Simulation summary

Crystal	Space group	Case	Theory	Volume [Å³/atom]	observed
gold (Au)	R3̄m, rhombohedral	-	vdW-DF3-opt2	17.5	Au (Fm-3m): volume = 16.96 Å³/atom (diffraction)
LiTiPtAl	F4̄3m, cubic	-	PBEsol	14.0	-
hexagonal ZrO	P-62m	-	PBEsol	12.6	ZrO (Fm-3m): volume = 12.33 Å³/atom (diffraction)
FeCuS	P4/nmm, tetragonal	-	MS-PBEl	13.5	-
L12 YPd₃	Pm3̄m, cubic	-	PET-OMAD-S (machine-learned potential)	16.7	volume = 16.83 Å³/atom (diffraction)
ZrPt₆Si₄	P6̄m2, hexagonal	-	r²SCAN	15.3	-
Cd₄Se₃S	Amm2, orthorhombic	-	Stillinger-Weber (force field)	29.3	-
MnAl₅	Amm2, orthorhombic	-	r²SCAN+rVV10	14.0	-
Pt₂Cu₅Ni	I4/mmm, tetragonal	+2% biaxial strain parallel to (100)	BEEF-vdW	13.4	-
IrPdCuAl	F4̄3m, cubic	-0.5% [110] uniaxial strain	GAM	13.8	-
HgScOSe	C2/m, monoclinic	-	LDA	17.9	-
LiNbIrIn	F-43m	-	BEEF-vdW	16.2	-
LaNbSi₃	P6₃/mmc, hexagonal	-	LDA	18.8	-
CaRh₂Sn₂	Fmmm, orthorhombic	-	r²SCAN+rVV10	21.4	-
t-hafnium oxide	-	-	MS0	11.0	HfO2 (P21/c): volume = 11.53 Å³/atom (diffraction)
yttrium disilicide (YSi₂)	P6/mmm, hexagonal	+1.6% [0001] uniaxial strain	optB88-vdW	19.5	unstrained YSi2 (P6/mmm): volume = 17.53 Å³/atom (diffraction)